DFT-r2SCAN predicts that Cd2Hg2ZnSe3S2 (Cm, no. 8) has a cell volume per atom of 26.4 Å^3/atom.
OFR2 predicts that MoCo2NiSi5 (Cm, no. 8) (-0.5% strain applied along the [001] axis) has a density of states N(E) averaged over approximately E_F ± 0.2 eV of 0.107 states/eV per atom.
DFT-PBEsol predicts that CdZrSi2O7 (C2) has a cell volume per atom of 12.3 Å^3/atom.
DFT-r2SCAN gives tetragonal copper cadmium germanium selenide (biaxially strained by -2% in the (001) plane) a cell volume per atom of 22.8 Å^3/atom.
MS-PBEl predicts that C4H10S (P1, no. 1) has a CBM effective mass of 1.06 m_e.
HSE12 predicts that SnPb2STe2 (C2/c) has a calculated energy band gap of 0.62 eV.
DFT-PBEsol predicts that ZnSnP14 (Pnma, no. 62) has a calculated energy band gap of 0.59 eV. When it is measured, the band gap is 1.6 eV.
LDA (VWN) gives PuNi3 (Pm-3m, no. 221) a Fermi velocity averaged over the Fermi surface of 0.933 10⁵ m/s.
DFT-r2SCAN predicts that HgGeO3 (R-3c, no. 167) has a formation energy from the elements of -1.13 eV per atom.
DFT (LDA) predicts that Al3GaN4 (P3m1, no. 156) has a cell volume per atom of 10.4 Å^3/atom.
DFT-r2SCAN predicts that Zr4BN3 (Pm-3m, no. 221) (at p = 2 GPa) has a cell volume per atom of 12.5 Å^3/atom.
LAK gives bismuth triselenide (Bi2Se3) (R-3m, no. 166) (at p = 2 GPa) a density of states N(E) averaged over approximately E_F ± 0.2 eV of 0.139 states/eV per atom.